Computed values

According to SevenNet-0 (machine-learned potential), Mg2HfZrO6 [I4/m, No. 87] has a volume of 13 Å³/atom.
According to CHGNet 0.3.0 (machine-learned potential), SRO (SrRuO3) [I4/mcm, No. 140] (+3% uniaxial strain parallel to [110]) has a volume of 13 Å³/atom. As measured, unstrained SrRuO3 (Pnma) has a volume of 12.08 Å³/atom (diffraction).
At the DFT (PBE) level, PbSbAsO6 [P312, No. 149] shows a lattice constant a of 5.186 Å, a lattice constant c of 5.505 Å, a density of 6.472 g/cm³, a mean distance to the nearest neighbour of 1.977 Å, a shortest distance from Pb to its first shell of neighbours of 2.588 Å and a longest distance from Pb to its first shell of neighbours of 2.588 Å.
According to PBEsol+D3, trigonal tellurium has a volume of 31 Å³/atom. Experimentally, Te (P3221) has a volume of 33.99 Å³/atom (diffraction).
At the GW (G0W0 from PBE) level, SnPbGeSiO8 [P2, No. 3] shows a computed smallest direct gap of 2.006 eV.
At the PET-OMAD-S+D3(BJ) (machine-learned potential) level, GaAlP2 [R3m, No. 160] shows a shear modulus (Hill average) of 43.80 GPa, a Young's modulus (Hill average) of 112.3 GPa, an elastic constant C11 of 153.5 GPa, an elastic constant C12 of 56.41 GPa, an elastic constant C13 of 47.13 GPa and an elastic constant C33 of 163.7 GPa.
At the hybrid DFT (HSE06) level, orthorhombic lithium manganese(III) oxide shows a computed band gap of 3.1 eV.
At the PET-OMAD-S+D3(BJ) (machine-learned potential) level, InGaO3 [R-3, No. 148] ((0001)-plane biaxial strain: +3.6%) shows an energy relative to the unstrained cell of 31.51 meV/atom and a mean in-plane stress, positive in tension of 12.27 GPa.
According to GW (G0W0 from PBEsol), beta-germanium telluride (remark: doubtful: the gap is so narrow that the bands may be crossed or inverted) has a computed smallest direct gap of 0.120 eV.
According to PW91, rhenium ditelluride (ReTe2) [Pa-3, No. 205] has a density of states within about 0.4 eV of the Fermi level of 0.930 states/eV per atom, a spin polarisation near the Fermi level of -39.51 % and a largest spin moment on one atom of 0.611 μB.
At the CHGNet 0.3.0 (machine-learned potential) level, Ni4SiGe3 [Pm] (+2.4% biaxial strain in the (010) plane) shows an energy relative to the unstrained cell of 3.532 meV/atom and a mean in-plane stress, positive in tension of 1.706 GPa.
According to DFT (PBE), an ultrathin sheet of ZrSnS4 (uniaxially strained in-plane by +3%, normal to a shortest lattice vector) (remark: without LO-TO splitting) has a highest zone-center phonon of 327 cm-1.
At the DFT (PBEsol) level, Cu [Fm-3m] shows an elastic constant C44 of 91.83 GPa, a Poisson's ratio (Hill average) of 0.341, a longitudinal speed of sound in a polycrystal of 5.114 km/s, a transverse speed of sound in a polycrystal of 2.512 km/s and an elastic Debye temperature of 373.7 K. Measurements on it find a C44 of 75.7 GPa (fcc), a Poisson's ratio of 0.33 (fcc, approximate), a longitudinal speed of sound of 4.62 km/s (ultrasonic), a transverse speed of sound of 2325 m/s (fcc) and a Debye temperature of 340 K (approximate).
At the DFT (PBE) level, IrCu2 [P-3m1, No. 164] (-4.5% equibiaxial strain in (0001), other strain components zero) shows a density of states within about 0.2 eV of the Fermi level of 0.569 states/eV per atom, an energy relative to the unstrained cell of 104.5 meV/atom and a mean in-plane stress, positive in tension of -32.15 GPa.
At the DFT (r2SCAN) level, GeSi5 [Imm2, No. 44] ([100]–[001] shear strain: +3.6%) shows an electron effective mass of 0.28 m_e.
According to DFT (PBEsol), Ti2Nb2CoRu3 [Fmmm, No. 69] ((100)-plane biaxial strain: -1.5%) (remark: doubtful) has a lattice constant a of 6.280 Å, a lattice constant b of 8.522 Å, a lattice constant c of 8.596 Å, a density of 9.294 g/cm³, a mean distance to the nearest neighbour of 2.646 Å and a shortest distance from Nb to its first shell of neighbours of 2.646 Å.
According to DFT (PBE), GaIn2BSb4 [Pm, No. 6] has a volume of 30 Å³/atom.
According to DFT (PBE), Nb7MoN8 [Pmm2, No. 25] ((010)-plane biaxial strain: +0.8%) has a volume of 11 Å³/atom.
According to PET-OMat-S (machine-learned potential), Na5Cl4Br [I4/mmm] (on the lattice of Ag5Cl4Br) (remark: without LO-TO splitting) has a highest zone-center phonon of 238 cm-1.
At the PET-MAD-S 1.6 (machine-learned potential) level, Sn2GeSi2 [R3m, No. 160] shows a bulk modulus of 59 GPa.
According to DFT (PBEsol), zinc metasilicate (ZnSiO3) [C2/m, No. 12] has a mean distance from the Si site to its 6 nearest neighbours of 1.811 Å.
At the optB86b-vdW level, SrZnOsO4 [I4mm, No. 107] shows a density of states within about 0.2 eV of the Fermi level of 0.438 states/eV per atom.
At the DFT (PBE) level, LuFeIn3 [P4/mmm, No. 123] shows a volume of 21 Å³/atom.
At the DFT (PBEsol) level, monoclinic cesium hydrogen sulfate (-1.6% uniaxial strain parallel to [100]) shows a longest distance from H to its first shell of neighbours of 1.077 Å and a mean transverse strain of 0.372 %.